Simulation summary

Q: What does DFT-r2SCAN give for Y$_2$ScZn$_3$ in P4/mmm, #123?
A: The volume is 21.2 Å³ per atom.

Task: estimate the DFT-HSE06 result for NaIBr$_2$ in P6$_3$/mmc, #194.
Answer: volume 38.6 Å³ per atom

Task: estimate the PET-OMAD-S (machine-learned potential) result for Sc$_2$Te$_3$ (scandium sesquitelluride) in C2/c, #15.
Answer: volume 28.6 Å³ per atom
In the lab, Sc2Te3 (Fddd) shows a volume of 29.41 Å³/atom (298 K, diffraction).

Q: What does DFT-PBEsol give for CsKNa$_2$C$_4$ in Pmm2, #25?
A: The volume is 21.4 Å³ per atom.

Task: estimate the DFT-r2SCAN result for LiCu$_2$SbS$_4$ in I$\bar{4}$2m, #121.
Answer: volume 20.1 Å³ per atom

Task: estimate the DFT-r2SCAN result for CuGeF$_6$ in P$\bar{1}$, #2.
Answer: volume 11.7 Å³ per atom

Q: What does vdW-DF3-opt2 give for BCl3 in P63/m?
A: The volume is 24.3 Å³ per atom.
In experiments on BCl3 (P63/m), the volume is 26.21 Å³/atom (diffraction).

Q: What does MACE-MPA-0 (machine-learned potential) give for Sc2GaAlN4 in I-4?
A: The volume is 12.8 Å³ per atom.

Q: What does DFT-r2SCAN give for AgPt in P4/nmm (4 + 4 superlattice)?
A: The volume is 16.2 Å³ per atom.

Task: estimate the SevenNet-0 (machine-learned potential) result for EuAgSF in P4/nmm.
Answer: volume 19.0 Å³ per atom

Task: estimate the PET-MAD-S 1.6 (machine-learned potential) result for Cs$_3$ZnF$_6$ in P$\bar{1}$, #2 (remark: doubtful).
Answer: volume 20.4 Å³ per atom

Task: estimate the optB86b-vdW result for CdZn$_3$O$_4$ in P$\bar{4}$m2, #115.
Answer: volume 13.1 Å³ per atom

Task: estimate the DFT-r2SCAN result for Cd$_2$HgSSe$_2$ in P3m1, #156.
Answer: volume 27.9 Å³ per atom

Task: estimate the r2SCAN+SOC result for Ti$_2$TaMo$_3$ in Cmmm, #65 (under uniaxial strain of -1% in the [100] direction).
Answer: volume 16.0 Å³ per atom

Task: estimate the GFN1-xTB (tight binding) result for Al5P2As3 in R3m.
Answer: volume 21.5 Å³ per atom

Task: estimate the DFT-PBEsol result for BaSm$_2$O$_3$ in P$\bar{3}$m1, #164.
Answer: volume 16.6 Å³ per atom